DFT results

BiIr2O6 (P-31m) by r²SCAN -> bulk elastic modulus 146 GPa
Sr2AgHgSnSb (P3m1) by r2SCAN+rVV10 -> bulk elastic modulus 43 GPa
NiFe$_2$CrB$_4$ (#51) by r²SCAN -> bulk elastic modulus 267 GPa
Cr$_2$PdRb$_2$Te$_4$ (#134) by r2SCAN+rVV10 -> bulk elastic modulus 26 GPa
Mn$_3$SiO$_8$ (#10) by r2SCAN+U -> bulk elastic modulus 265 GPa
Hg$_4$Pd$_3$ (#123) by r2SCAN+rVV10 -> bulk elastic modulus 115 GPa
ZnMn2TeO6 (R3) by r2SCAN+U+rVV10 -> bulk elastic modulus 152 GPa
VSn$_2$MgO$_6$ (#2) by r2SCAN+U -> bulk elastic modulus 53 GPa
NbO$_2$F (#166) by r²SCAN -> bulk elastic modulus 71 GPa [experimental value: NbO2F (alloy, Pm-3m): bulk modulus 24.8 GPa (synchrotron X-ray diffraction in a diamond anvil cell)]
Nb$_2$CN (#166) by r²SCAN -> bulk elastic modulus 315 GPa
BC$_8$N (#9) by r²SCAN -> bulk elastic modulus 142 GPa
Mn$_2$SiN (#194) by r²SCAN -> bulk elastic modulus 108 GPa
Ru$_7$Co (#187) by r²SCAN -> bulk elastic modulus 313 GPa
Cs2Ni2Mo3O12 (P213) by r2SCAN+U -> bulk elastic modulus 50 GPa
Ag$_2$S (#63), non-spin-polarized by r2SCAN+rVV10 -> bulk elastic modulus 46 GPa
AlSiTe$_3$ (#162) by r2SCAN+rVV10 -> bulk elastic modulus 30 GPa
CuIrNi (#129) by r²SCAN -> bulk elastic modulus 228 GPa
AlBe$_4$Rh$_6$Ni$_4$Co (#123) by r²SCAN -> bulk elastic modulus 219 GPa
IrCo$_3$Zn$_2$S$_8$ (#166) by r²SCAN -> bulk elastic modulus 118 GPa
Cs2Fe2HfO3(PO4)2 (R32) by r2SCAN+U -> bulk elastic modulus 81 GPa
MgB$_2$C$_6$ (#14) by r²SCAN -> bulk elastic modulus 140 GPa
GaCdSc$_2$ (#225) by r²SCAN -> bulk elastic modulus 80 GPa
AcMnN2 (Cmce) by r²SCAN -> bulk elastic modulus 123 GPa
Ag$_2$SeO$_4$ (#227) by r²SCAN -> bulk elastic modulus 91 GPa
TiV2Mn4Ga (I4/mmm) by r²SCAN -> bulk elastic modulus 102 GPa
ScIrSi (Pnma) by r²SCAN -> bulk elastic modulus 181 GPa
Co$_{15}$Mn$_2$Sm$_2$ (#166) by r²SCAN -> bulk elastic modulus 151 GPa
NiCo$_3$Mn$_3$Hf (#166) by r²SCAN -> bulk elastic modulus 171 GPa
FeNbGe (#62) by r²SCAN -> bulk elastic modulus 174 GPa
Nb$_2$MgN$_4$ (#227) by r²SCAN -> bulk elastic modulus 204 GPa
zinc-blende BeO by r2SCAN+rVV10 -> bulk elastic modulus 228 GPa [experimental value: BeO (wurtzite, P63mc): bulk modulus 212 GPa (K' fixed at 4)]
NiCo$_2$V$_3$Si$_3$ (#38) by r²SCAN -> bulk elastic modulus 192 GPa